r²SCAN gives the (010) surface of Hg2ZnTe3 (Imm2) (6.9 Å film) a VBM depth below vacuum of 5.2 eV. PBEsol gives the point defect V_Ac⁰ in InAc3 (P63/mmc) (24-atom cell, Ac-rich) an energy of formation of 0.9 eV. PET-OMat-S (machine-learned potential) gives a (11-20)-oriented GaInAs2 surface (P3m1) (4.1 Å film) a surface energy of 0.4 J/m². PBEsol+D3(BJ) gives GeSSe (P3m1) a cell volume per atom of 19 A^3/atom. PBE gives a (001) film of Pt (about 10 Å thick, with Ni for the outermost Pt) a mean nearest-neighbour (NN) spacing of 2.595 angstrom, a z_max − z_min of the atomic positions of 7.259 angstrom and a first-neighbor distance from a substitutional site to the film's host atoms of 2.543 angstrom. PBE predicts that a (100)-oriented marcasite-type ruthenium diantimonide surface (6.0 Å film) has a mean nearest-neighbour (NN) spacing of 2.562 angstrom, a vertical distance between the film's topmost and bottommost nuclei of 5.216 angstrom and a shortest nearest-neighbor distance of 2.560 angstrom. LDA predicts that the point defect La_Hf in SnHfS4 (P2/m) (under +1.5% of biaxial strain in the (100) plane ({0001} on the underlying hexagonal axes), 1 in 4) has a calculated energy gap between occupied and unoccupied states of 0.000 eV. PBEsol gives a neutral S vacancy (next to 4 Hg) in Hg2Zn3S2Te3 (Cm) (30-atom cell) (remark: doubtful) a total spin moment ms of the cell of 0.218 μB and a largest on-site spin moment of 0.018 μB. PBEsol predicts that the point defect Ta_Ag⁰ in Cu3AgTa2 (P3m1) (24-atom cell) has a D(E) averaged from about 0.4 eV below to about 0.4 eV above EF of 0.660 states/eV per atom. PBE gives GaIn3P4 (P1) a cell volume per atom of 25 A^3/atom. optB88-vdW predicts that a (100)-oriented T′-lanthanum copper oxide surface (I4/mmm) (5.9 Å film) has a vacuum work function of 4.5 eV. PBE gives a (11-20)-oriented GaScY2N4 surface (R3m) (4.9 Å film) an E_vac − E_CBM of 2.9 eV. PBEsol gives the point defect V_O⁰ in cristobalite-type boron arsenate (30-atom cell) a calculated largest energy gap near the Fermi level of 3.067 eV and a calculated energy gap between occupied and unoccupied states of 3.067 eV. PBE gives MgCdZnTe3 (P3m1) a lowest ω_opt(Γ) (< 0 if imaginary) of 31.69 1/cm. Experimentally, MgO (Fm-3m) has a volume of 9.35 Å³/atom (300 K, diffraction). SevenNet-l3i5 (machine-learned potential) gives wurtzite magnesium monoxide (P63mc) a cell volume per atom of 12 A^3/atom. MACE-MPA-0 (machine-learned potential) gives the point defect Zr_Sc (site 2 of 2) in InSc2YN4 (I-4m2) (1 in 8) a substitution energy E_sub of 0.0 eV.